rhombohedral AcBrGeMg (space group R3̄m), at 1.5 GPa | r2SCAN+D3(BJ)-ATM | theoretical bandgap 1.12 eV
monoclinic AlGaZn₂ (space group C2/m), at 16 GPa | DFT-PBEsol (remark: without LO-TO splitting) | highest-frequency Γ mode without LO–TO splitting 335 1/cm
rhombohedral GaIn₃PSb₃ (space group R3m) | DFT-r2SCAN (remark: without LO-TO splitting) | highest-frequency Γ mode without LO–TO splitting 302 1/cm
orthorhombic Ba₂PdSr₃ (space group Immm), -1.6% biaxial strain in the (001) plane | DFT-HSE06 (remark: without LO-TO splitting) | highest-frequency Γ mode without LO–TO splitting 139 1/cm
BiSbTe5 (space group Cm) | PET-MAD-S 1.6+D3(BJ) (machine-learned potential) | V/N 37.4 Å³/atom
orthorhombic Hg₃S₂Se (space group Immm) | DFT-PBEsol | compression modulus 78 GPa
trigonal CaMg₂N₂ (space group P3̄m1), -0.75% uniaxial strain along [0001] | DFT (LDA) | theoretical bandgap 2.21 eV [expt.: unstrained CaMg2N2 (trigonal P-3m1): band gap 3.2 eV (powder, 300 K, diffuse reflectance)]
NiAgIn4 (space group P4/mmm), at 3 GPa | HISS | lowest Γ-point phonon frequency excluding acoustic modes (imaginary reported as negative) 80.03 1/cm
trigonal As₂Se₃ (space group P3̄m1) | r2SCAN+rVV10 | E_form -0.10 eV per atom [expt.: As2Se3 (P21/c): formation enthalpy -85.9 kJ/mol, or -0.178 eV per atom (at 298 K, by fluorine combustion calorimetry)]
hexagonal CoPd₅ (space group P6̄2m), +1.5% biaxial strain in the (10-10) plane | DFT-PBEsol | magnetization M 0.65 μ_B/atom
tetragonal AgBCo (space group P4/nmm), on the lattice of MgCoB | DFT (LDA) | density of electronic states g(E) within roughly 0.2 eV on either side of the Fermi level 0.451 states/eV per atom
cubic AgCaCuY (space group F4̄3m), on the lattice of CaYAuAg | DFT (LDA) | density of electronic states g(E) within roughly 0.2 eV on either side of the Fermi level 0.717 states/eV per atom | Fermi velocity averaged over the Fermi surface 5.232 10⁵ m/s
monoclinic N₃W₂Zr (space group Cm) | SevenNet-0 (machine-learned potential) (remark: doubtful: it relaxed to a cell whose proportions differ from the given one's by over 8%) | G_Hill 64.88 GPa | VRH Young's modulus 175.4 GPa | Hill-averaged Poisson ratio 0.351 | longitudinal wave speed cL in a polycrystal 4.800 km s⁻¹ | speed of sound (shear waves, polycrystal) 2.298 km s⁻¹ | elastic-constant Debye temperature TD 343.0 K
rhombohedral HfNa₂O₆Se (space group R3̄), on the lattice of Na2HfTeO6 | HISS+SOC | theoretical lowest direct bandgap 4.459 eV
orthorhombic Ag₄AlGaPd₄ (space group Cmmm) | LDA (VWN) | density of electronic states g(E) within roughly 0.4 eV on either side of the Fermi level 0.274 states/eV per atom
chalcopyrite CdSb₂Si | DFT-PBEsol | G_Hill 24.24 GPa | VRH Young's modulus 62.83 GPa | elastic stiffness constant C11 74.93 GPa | elastic stiffness constant C12 39.41 GPa | elastic stiffness constant C13 41.21 GPa
alpha-GeTe (space group R3m), +1% uniaxial strain along [1-100], other dimensions held | WC | E_strained − E_unstrained 0.845 meV/atom | uniaxial normal stress (compression negative) 1.032 GPa
orthorhombic BaS₃Zr (space group Cmmm) | DFT-HSE06 | theoretical bandgap 1.38 eV [expt.: BaS3Zr (distorted perovskite, Pnma): band gap 1.85 eV (ceramic, optical measurement)]
rhombohedral HfMo₂Ti₂ (space group R3̄m) | DFT-PBEsol | theoretical bandgap 0.00 eV
orthorhombic CN₄Si₂ (space group Aea2), +1% biaxial strain in the (001) plane, other dimensions held | DFT-r2SCAN (remark: without LO-TO splitting) | highest-frequency Γ mode without LO–TO splitting 2298 1/cm
hexagonal PtS₂ (space group P6₃mc), -0.8% biaxial strain in the (0001) plane | rev-vdW-DF2 | V/N 19.1 Å³/atom [expt.: unstrained PtS2 (P-3m1): volume 18.26 Å³/atom (diffraction)]
tetragonal AuInNi₂Sn₂ (space group P4̄m2), on the lattice of Cu2InAuSn2 | HISS | density of electronic states g(E) within roughly 0.2 eV on either side of the Fermi level 0.398 states/eV per atom
cubic Ba₂HfMnO₆ (space group Fm3̄m) | HISS (remark: not the ground state) | theoretical bandgap 3.89 eV
monoclinic HfPtSe₆Sn (space group Cm) | MACE-MPA-0+D3(BJ) (machine-learned potential) | G_Hill 18.93 GPa | VRH Young's modulus 48.84 GPa | Hill-averaged Poisson ratio 0.290
Sn2OF2 (space group C2/m) | DFT-r2SCAN (remark: doubtful: it includes the strain energy of another functional's geometry) | E_form -2.01 eV per atom
MgIrZn (space group Amm2) | BLYP | density of electronic states g(E) within roughly 0.2 eV on either side of the Fermi level 0.254 states/eV per atom
tetragonal GaIn₄Sb₅ (space group I4̄) | r2SCAN0 | theoretical bandgap 1.27 eV [expt.: Ga0.2In0.8Sb (alloy, F-43m): band gap 0.23 eV (polycrystal, 300 K, electrical and optical)]
triclinic AuBr₃ (space group P1̄), at 4.5 GPa | DD-RSH-CAM | theoretical lowest direct bandgap 1.603 eV
tetragonal Cl₅Cs₂ISi (space group I4mm) | N12 | theoretical lowest direct bandgap 2.603 eV
tetragonal MoNV (space group P4/nmm) | PBEsol+DMFT | theoretical bandgap 0.00 eV
cubic LiNbOsPb (space group F4̄3m) | DFT-PBEsol (remark: without LO-TO splitting) | highest-frequency Γ mode without LO–TO splitting 384 1/cm
tetragonal MoSnTi₂ (space group P4/mmm) | PET-OMat-S (machine-learned potential) | G_Hill 50.17 GPa | VRH Young's modulus 133.7 GPa | elastic stiffness constant C11 196.9 GPa | elastic stiffness constant C12 100.9 GPa | elastic stiffness constant C13 104.6 GPa | elastic stiffness constant C33 181.2 GPa